Simulation summary

AlZnRh2 (#225), [001] axis strained uniaxially by -1%
functional: SOGGA11
remark: without LO-TO splitting
highest phonon wavenumber at q = 0 (without LO–TO splitting): 276 cm⁻¹

SnHf3 (#194)
functional: HSE06
remark: without LO-TO splitting
highest phonon wavenumber at q = 0 (without LO–TO splitting): 161 cm⁻¹

hcp Al, +3.6% [1-100]/[0001] shear strain
functional: PBEsol
remark: without LO-TO splitting
highest phonon wavenumber at q = 0 (without LO–TO splitting): 322 cm⁻¹

ZrMg2O4 (#74)
functional: rigid-ion Morse (force field)
remark: without LO-TO splitting
highest phonon wavenumber at q = 0 (without LO–TO splitting): 808 cm⁻¹

27R-SiC (#160), [1-100] axis strained uniaxially by -3%
functional: HSE06
remark: without LO-TO splitting
highest phonon wavenumber at q = 0 (without LO–TO splitting): 992 cm⁻¹
measured: unstrained SiC (3-layer polytype, F-43m): highest zone-centre phonon 795 cm⁻¹ (Raman)

BaPBiO6 (#149), in the BaVBiO6 lattice
functional: PBEsol
remark: without LO-TO splitting
highest phonon wavenumber at q = 0 (without LO–TO splitting): 668 cm⁻¹

VGaRu2 (P4/mmm)
functional: HSE06
remark: without LO-TO splitting
highest phonon wavenumber at q = 0 (without LO–TO splitting): 277 cm⁻¹

ordered Sn0.25Ge0.5Si0.25O2 (#71)
functional: PBEsol
remark: without LO-TO splitting
highest phonon wavenumber at q = 0 (without LO–TO splitting): 850 cm⁻¹

CdSiF6 (#148)
functional: SG4
remark: without LO-TO splitting
highest phonon wavenumber at q = 0 (without LO–TO splitting): 696 cm⁻¹

TlGeGaF6 (#143)
functional: r²SCAN
remark: without LO-TO splitting
highest phonon wavenumber at q = 0 (without LO–TO splitting): 583 cm⁻¹

AuSnSb (P3m1)
functional: PBEsol
remark: without LO-TO splitting
highest phonon wavenumber at q = 0 (without LO–TO splitting): 132 cm⁻¹

IrHfLiGe (#216), +1.5% [001]/[110] shear strain
functional: r²SCAN
remark: without LO-TO splitting
highest phonon wavenumber at q = 0 (without LO–TO splitting): 402 cm⁻¹